Simulation summary

With mBEEF, we obtain for trigonal HfRePtSe<sub>6</sub> in P3m1, trigonal (remark: doubtful: it includes the strain energy of another functional's geometry) a heat of formation of -0.50 eV per atom.

With r²SCAN, we obtain for chalcopyrite zinc tin phosphide in I-42d, tetragonal a heat of formation of -0.27 eV per atom. In the lab, it shows a formation enthalpy of -86.6 kJ/mol.

With PET-OMat-S (machine-learned potential), we obtain for tetragonal CoPt<sub>2</sub>Sn in P4/mmm, tetragonal (remark: not the ground state) a heat of formation of -0.23 eV per atom.

With PET-OMAD-S (machine-learned potential), we obtain for tetragonal Ga<sub>6</sub>P<sub>5</sub>As in P-4m2, tetragonal a heat of formation of -0.38 eV per atom.

With LDA, we obtain for rhombohedral CdZnSSe in R3m, rhombohedral (remark: doubtful: it includes the strain energy of another functional's geometry) a heat of formation of -0.64 eV per atom.

With LAK, we obtain for orthorhombic La<sub>3</sub>As<sub>2</sub>Se in Immm, orthorhombic (remark: doubtful: it includes the strain energy of another functional's geometry) a heat of formation of -1.94 eV per atom.

With LDA, we obtain for orthorhombic TaWCoRu<sub>5</sub> in Immm, orthorhombic a heat of formation of -0.10 eV per atom.

Calculations on CoIr3Sb4TeSe3 in R3 with PET-OMat-S (machine-learned potential) yield a heat of formation of -0.36 eV per atom.

With r²SCAN, we obtain for Pb6CdSe7 in I4/mmm a heat of formation of -0.67 eV per atom.

Calculations on rhombohedral InGa<sub>2</sub>Zn in R-3m, rhombohedral with mBEEF (remark: doubtful: the cell isn't fully relaxed) yield a heat of formation of 0.09 eV per atom.

With HSE06, we obtain for tetragonal La<sub>2</sub>Sb in P4/nmm, tetragonal a heat of formation of -1.04 eV per atom. As measured, La2Sb (I4/mmm) has a formation enthalpy of -293.8 kJ/mol (300 K, direct-reaction isoperibol calorimetry).

With r²SCAN, we obtain for tetragonal HfVAl in P4/nmm, tetragonal a heat of formation of -0.23 eV per atom.

Calculations on tetragonal Hf<sub>2</sub>NiAu in P4mm, tetragonal with r²SCAN yield a heat of formation of -0.41 eV per atom.

With HSE06, we obtain for RbIn2ClBr2 in I4/mmm a heat of formation of -1.18 eV per atom.

With PBEsol, we obtain for Ca4Au4AsP3 in Fmm2 a heat of formation of -0.90 eV per atom.

With r²SCAN, we obtain for Cd3MgS2Se2 in P3m1 a heat of formation of -0.97 eV per atom.